Simulation summary

Compound & Space group & Case & Functional & Remark & Result & lab value \\
\hline
ordered Ta$_{1.5}$Nb$_{0.5}$O$_{3}$ & P-1 & -1.2% [100] uniaxial strain & r²SCAN & - & theoretical min. direct gap 0.645 eV & - \\
KMg$_{4}$PAs$_{2}$ & P4/mmm & at a pressure of 1 GPa & QSGW & - & theoretical min. direct gap 2.126 eV & - \\
BaLaNO & R3m & -1.6% biaxial strain in the (0001) plane & HSE & - & theoretical min. direct gap 1.819 eV; harmonic average of the effective mass of holes over crystal directions 1.010 m_e & - \\
BiSb$_{3}$S$_{2}$Se$_{2}$Te$_{2}$ & Pm & [100] axis strained by -3.6%, remaining dimensions unchanged & r²SCAN+D3(BJ) & - & theoretical min. direct gap 0.399 eV & - \\
ordered BaHf$_{0.5}$Zr$_{0.5}$F$_{6}$ & C222 & (100) plane strained biaxially by +1.5% & r²SCAN & - & theoretical min. direct gap 7.085 eV & - \\
B$_{7}$N$_{3}$P$_{3}$As & Imm2 & at a pressure of 8 GPa & optB86b-vdW & - & theoretical min. direct gap 0.258 eV & - \\
wurtzite CdTe & P63mc & +0.8% biaxial strain in the (10-10) plane & B3LYP & - & theoretical min. direct gap 1.589 eV & CdTe (P63mc): band gap 1.47 eV (film, UV-Vis absorption) \\
C$_{5}$H$_{6}$IN$_{3}$O$_{2}$ & P2$_{1}$2$_{1}$2$_{1}$ & at a pressure of 2 GPa & MN12-SX & - & theoretical min. direct gap 2.506 eV & C5H6IN3O2 (P212121) at ambient pressure: optical gap 2.53 eV (UV-Vis transmission cutoff) \\
MgK$_{2}$SiSe$_{4}$ & I-42m & - & mBEEF & - & theoretical min. direct gap 2.286 eV & - \\
ordered CdPbS$_{0.5}$Se$_{1.5}$ & P3m1 & - & r²SCAN0 & - & theoretical min. direct gap 2.855 eV & - \\
ordered Mg$_{0.2}$Cd$_{0.8}$Se$_{0.4}$Te$_{0.6}$ & R3m & - & TASK & - & theoretical min. direct gap 1.639 eV & - \\
GeIBr$_{2}$ & C2/m & at a pressure of 3 GPa & GW (G0W0@r²SCAN) & - & theoretical min. direct gap 4.213 eV & - \\
CaB2O3F2 & P31m & on the lattice of SrB2O3F2 & GGA-PBEsol & - & theoretical min. direct gap 6.488 eV & - \\
C$_{10}$H$_{4}$N$_{2}$S$_{2}$ & P-1 & (010) plane strained biaxially by +0.5% & HSE06+D3 & - & theoretical min. direct gap 3.004 eV; harmonic average of the effective mass of holes over crystal directions 2.026 m_e & - \\
C$_{9}$H$_{4}$Cl$_{3}$IO & P-1 & at a pressure of 6 GPa & HSE06+D3(BJ) & - & theoretical min. direct gap 4.114 eV; harmonic average of the effective mass of holes over crystal directions 1.915 m_e & - \\
WMo3Se8 & P-6m2 & -3% biaxial strain in the (0001) plane & MGGAC & - & theoretical min. direct gap 1.803 eV & - \\
alpha-gallia & R-3c & - & HSE & - & theoretical min. direct gap 4.769 eV; harmonic average of the effective mass of holes over crystal directions 1.284 m_e & smallest direct gap 5.32 eV (corundum) \\
Rb$_{2}$AuBi & Cmcm & - & PBE0 & - & theoretical min. direct gap 2.134 eV & - \\
CaSn$_{2}$S$_{3}$ & P-3m1 & - & B3LYP & - & theoretical min. direct gap 1.581 eV; optical transition energy (median) 4.682 eV & - \\
WO3 & Pbcn & -3% biaxial strain in the (001) plane & GGA-PBEsol & - & theoretical min. direct gap 1.392 eV & unstrained WO3 (P21/c): smallest direct gap 3.5 eV (direct optical gap, photoelectrochemical) \\
ordered In$_{0.375}$Ga$_{0.625}$As & R3m & R3m ordering, 25% unlike pairs & HSE & - & theoretical min. direct gap 0.585 eV & - \\
Rb$_{2}$CuBr$_{7}$ & I4/mmm & - & GW (G0W0@PBE) & - & theoretical min. direct gap 1.776 eV & - \\
AgPbSeF & P4/nmm & (001) plane strained biaxially by +1% & HSE & - & theoretical min. direct gap 2.392 eV; total energy per atom referenced to zero strain 0.879 meV/atom; average in-plane normal stress (+ tensile, − compressive) 0.820 GPa & - \\
C12H12As2S2 & P-1 & at 3 GPa & HSE06+D3 & - & theoretical min. direct gap 2.413 eV; harmonic average of the effective mass of holes over crystal directions 0.966 m_e & - \\
rhombohedral arsenic(III) telluride & - & (0001) biaxial strain, ε$_{∥}$ = +2.25%, ε$_{⊥}$ = 0 & vdW-DF-C09 & doubtful: the gap is so narrow that the bands may be crossed or inverted & theoretical min. direct gap 0.079 eV & unstrained As2Te3 (C2/m): band gap 1.0 eV (298 K) \\
LiTcO4 & Cmcm & - & TPSS & - & theoretical min. direct gap 3.596 eV & - \\
tin(II) sulfide & P2$_{1}$/m & (001) plane strained biaxially by +2% & r²SCAN+rVV10 & - & theoretical min. direct gap 0.984 eV & unstrained SnS (α, orthorhombic): smallest direct gap 1.3 eV \\
ordered Ga$_{0.625}$Al$_{0.375}$Te$_{0.125}$Se$_{0.875}$ & P3m1 & (0001) plane strained biaxially by -1.5% & HSE06+D3 & - & theoretical min. direct gap 1.414 eV; total energy per atom referenced to zero strain 4.094 meV/atom; average in-plane normal stress (+ tensile, − compressive) -1.867 GPa & - \\
LiNbO3-type magnesium metatitanate & R3c & +0.75% [1-100] uniaxial strain & r²SCAN+rVV10 & - & theoretical min. direct gap 4.118 eV & unstrained MgTiO3 (R-3): band gap 3.7 eV (298 K) \\
Ga$_{4}$AlAsN$_{6}$ & R3 & - & r²SCAN & - & theoretical min. direct gap 1.824 eV & - \\
cadmium tin arsenide & Ama2 & (001) plane strained biaxially by -0.75% & HSE & doubtful & theoretical min. direct gap 0.251 eV & unstrained CdSnAs2 (chalcopyrite, I-42d): band gap 0.26 eV \\
LiGeBiS3 & P3m1 & - & SCAN0 & - & theoretical min. direct gap 2.432 eV & - \\